beta-Si<sub>3</sub>N<sub>4</sub> in #176, 15 GPa; GFN1-xTB (tight binding); volume: 10.6 Å^3/atom [measured: Si3N4 (P63/m) at ambient pressure: volume = 10.39 Å³/atom (200 K, diffraction)]
trigonal GaAl<sub>2</sub>As<sub>3</sub> in #156, +1.5% (0001) biaxial strain; revPBE+D3(BJ); volume: 23.0 Å^3/atom
monoclinic ordered Hf<sub>0.5</sub>Zr<sub>0.5</sub>O<sub>2</sub> in #4, +0.8% (100) biaxial strain; PET-OMAD-S (machine-learned potential); volume: 11.6 Å^3/atom
wurtzite GaSb in P63mc; PET-OMat-S (machine-learned potential); volume: 30.0 Å^3/atom
trigonal MgSnO<sub>2</sub> in #156; SevenNet-0 (machine-learned potential); volume: 16.3 Å^3/atom
rhombohedral ordered Ge<sub>0.375</sub>Si<sub>0.625</sub> in #160; GFN1-xTB (tight binding); volume: 22.8 Å^3/atom
α-Hf, -0.75% (10-10) biaxial strain; r2SCAN; volume: 22.0 Å^3/atom [measured: unstrained Hf (P63/mmc): volume = 22.38 Å³/atom (diffraction)]
orthorhombic PbGeO<sub>2</sub> in #36; PBEsol; volume: 15.9 Å^3/atom